First-principles data

formula	space group	case	measured	theory	remark	result
trigonal B3PAsSb	P3m1	-	-	PBEsol	-	lowest optical phonon at the zone centre (negative if imaginary) 101.4 cm⁻¹; mean electronic relative permittivity 10.35; mean lattice thermal conductivity at 300 K 189.9 W/(m K); lattice thermal conductivity across the c axis at 300 K 232.8 W/(m K); lattice thermal conductivity along the c axis at 300 K 104.2 W/(m K); mean lattice thermal conductivity at 300 K with a single isotope of each element 220.3 W/(m K)
rhombohedral BaB2HfO6	R-3	-	-	HSE06	without LO-TO splitting	highest zone-center phonon 1277 cm⁻¹
monoclinic Ta2Mo2CN	Pm	-	-	PBEsol	-	volume 12.8 Å³ per atom
rhombohedral SrHfO3 (strontium hafnate)	R-3	-1% biaxial strain in the (0001) plane	unstrained SrHfO3 (Pnma): static permittivity = 31 (ceramic, at 1 MHz)	r2SCAN	-	static dielectric constant 12.1
tetragonal ZrPtO4	I41md	-	-	PBEsol	-	bulk modulus 228 GPa
monoclinic LuSeO3F	P21/m	on the lattice of InSeO3F	-	optB88-vdW	-	computed band gap 3.76 eV
SrPtO3	P63mc	-	-	PBEsol+U	-	volume 14.3 Å³ per atom
tetragonal PdPtGe	P4/nmm	-	-	LDA (VWN)	-	density of states within about 0.2 eV of the Fermi level 0.161 states/eV per atom
orthorhombic SnGe3O8	Immm	-	-	r2SCAN0	-	computed band gap 4.91 eV
tetragonal Zr3Pd4Bi2As2	I-42m	-	-	PET-OMAD-S (machine-learned potential)	-	formation energy -0.58 eV per atom
cubic VRh	Pm-3m	on the lattice of VCo	-	PBEsol+SOC	-	density of states within about 0.2 eV of the Fermi level 1.500 states/eV per atom; largest spin moment on one atom 0.955 μB; largest orbital moment on one atom, in size 0.001 μB
tetragonal HfTiGe2O8	I-4	-	-	LDA	-	volume 9.6 Å³ per atom
NiAs-type niobium monosulfide	P63/mmc	+1% uniaxial strain along [1-100]	-	HSE06	-	computed band gap 0.00 eV
HfNbCGa	P63mc	-	-	PBEsol	-	volume 14.9 Å³ per atom
scheelite calcium tungstate	-	-	-	optB88-vdW	-	computed smallest direct gap 3.872 eV
orthorhombic Mg2SiO4 (magnesium orthosilicate)	Cmc21	at 5 GPa	Mg2SiO4 (Pnma) at ambient pressure: volume = 10.37 Å³/atom (diffraction)	r2SCAN+D3(BJ)	-	volume 8.4 Å³ per atom
1T-platinum diselenide	-	+1.5% uniaxial strain along [11-20], other dimensions held	-	vdW-DF2	without LO-TO splitting	highest zone-center phonon 196 cm⁻¹
tetragonal Ta2CoRu5	I4/mmm	at 6 GPa	-	PBEsol	-	volume 13.6 Å³ per atom
tetragonal CdAs2 (cadmium diarsenide)	I4122	-	-	LDA	-	volume 23.7 Å³ per atom
HgGaSSe	R3m	-	-	HISS	-	computed band gap 0.00 eV
cubic Si (silicon)	Ia-3	at 4 GPa	Si (Ia-3) at ambient pressure: volume = 18.26 Å³/atom (diffraction)	modified Tersoff (force field)	-	volume 17.4 Å³ per atom
rhombohedral LiInTe2 (lithium indium telluride)	R-3m	-	-	PBEsol	-	elastic Debye temperature 205.6 K
tetragonal Ba3Lu2O6	I4/mmm	on the lattice of Ba3In2O6	-	HSE06	-	computed smallest direct gap 3.861 eV
rhombohedral Ge2Bi2Se5	R3m	-	-	r2SCAN+rVV10	-	lowest optical phonon at the zone centre (negative if imaginary) 25.85 cm⁻¹